Calculations on Pt2Ni2GeSi3 in Pm ((100) in-plane biaxial strain of +0.8%) with PET-OMat-S (machine-learned potential) yield a volume of 14.3 Å³ per atom.
Calculations on ordered In0.5Ga0.5P in P3m1 with PBEsol+D3(BJ) yield a lowest optical phonon at the zone centre (negative if imaginary) of 57.38 cm⁻¹.
Calculations on tetragonal BiOCl in P4/nmm (at 6 GPa) with HSE06@PBE yield a theoretical smallest direct gap of 4.088 eV. Measurements on BiOCl (P4/nmm) at ambient pressure find a smallest direct gap of 3.5 eV (298 K, optical absorption).
Calculations on RuPd2NiSi4 in Pm (+2.4% [100] uniaxial strain, lateral dimensions fixed) with DFT-PBE yield a density of states within about 0.2 eV of the Fermi level of 0.251 states/eV per atom, an energy relative to the unstrained cell of 6.473 meV/atom and a uniaxial stress, positive in tension of 6.018 GPa.
Calculations on SiC in P6_3/mmc with DFT-PBEsol yield a formation energy of 0.44 eV per atom. In experiments on SiC (phase not stated), the formation enthalpy is -15 kcal/mol (298 K).
Calculations on InScO3 in R3c (at a pressure of 15 GPa) with DFT-PBEsol yield a volume of 11.3 Å³ per atom.
With DFT-r2SCAN, we obtain for ordered Hf0.375Ti0.625N in P2/m ((001) in-plane biaxial strain of +3%, no out-of-plane cell relaxation) a mean distance to the nearest neighbour of 2.191 Å, a shortest distance from Ti to its first shell of neighbours of 2.145 Å and a longest distance from Ti to its first shell of neighbours of 2.289 Å.
With PET-OMat-S (machine-learned potential), we obtain for Ta2WCo9 in R3m an elastic constant C44 of 107.6 GPa, a Poisson's ratio (Hill average) of 0.277, a longitudinal speed of sound in a polycrystal of 5.596 km/s, a transverse speed of sound in a polycrystal of 3.107 km/s and an elastic Debye temperature of 452.0 K.
Calculations on In4NAs3 in Pmm2 ((010) in-plane biaxial strain of +2%) with DFT (LDA) yield a volume of 24.4 Å³ per atom.
With DFT-PBE, we obtain for PtNiGe2 in Pmc2_1 (+1% [100] uniaxial strain, lateral dimensions fixed) a mean distance to the nearest neighbour of 2.431 Å, a shortest distance from Pt to its first shell of neighbours of 2.473 Å and a longest distance from Pt to its first shell of neighbours of 2.939 Å.
Calculations on LiLaSn2O6 in Fm-3m with HSE06@PBE yield a theoretical band gap of 3.13 eV.
With SevenNet-0 (machine-learned potential), we obtain for antifluorite Mg2Sn in Fm-3m a longitudinal speed of sound in a polycrystal of 4.037 km/s, a transverse speed of sound in a polycrystal of 2.071 km/s and an elastic Debye temperature of 232.0 K. In experiments on it, the Debye temperature is 340 K (from elastic constants, from measured elastic constants).
With DFT-PBE, we obtain for AgCu2Al in R-3m (at a pressure of 8 GPa) a theoretical band gap of 0.00 eV.
With rSCAN, we obtain for LuInN2 in P3m1 (remark: doubtful: it includes the strain energy of another functional's geometry) a formation energy of -0.94 eV per atom.
With HSE06@PBE, we obtain for CdZnGeO4 in Pmc2_1 a theoretical band gap of 2.64 eV.
Calculations on PbSnCO in P3m1 with rev-vdW-DF2 yield a volume of 19.2 Å³ per atom.
With PET-OMAD-S (machine-learned potential), we obtain for Ba2YNbO6 in Fm-3m (+2% biaxial strain in the (111) plane, other dimensions held) an energy relative to the unstrained cell of 11.35 meV/atom and a mean in-plane stress, positive in tension of 5.839 GPa.
With rigid-ion Morse (force field), we obtain for MgO in Fm-3m (-0.8% uniaxial strain along [111]) an energy relative to the unstrained cell of 0.497 meV/atom and a uniaxial stress, positive in tension of -2.075 GPa.
Calculations on Sn2CGe in P3m1 with DFT-PBEsol yield a volume of 21.6 Å³ per atom.
Calculations on rutile SnO2 in P42/mnm (+3% uniaxial strain along [001]) with HSE06@PBE yield a theoretical band gap of 2.51 eV. Experiment gives unstrained SnO2 (rutile, P42/mnm) a band gap of 3.6 eV (single crystal).
With PET-OMat-S (machine-learned potential), we obtain for AlVN2H in P-6m2 ((0001) in-plane biaxial strain of +1%) an energy relative to the unstrained cell of 2.248 meV/atom and a mean in-plane stress, positive in tension of 4.005 GPa.
With DFT-PBE, we obtain for LuIn3 in Pm-3m a bulk modulus of 54 GPa.
Calculations on Re3V3Pt2 in P-6m2 with revPBE yield a density of states within about 0.2 eV of the Fermi level of 1.175 states/eV per atom.
Calculations on GaAlP2 in P3m1 with DFT-r2SCAN yield a volume of 20.6 Å³ per atom.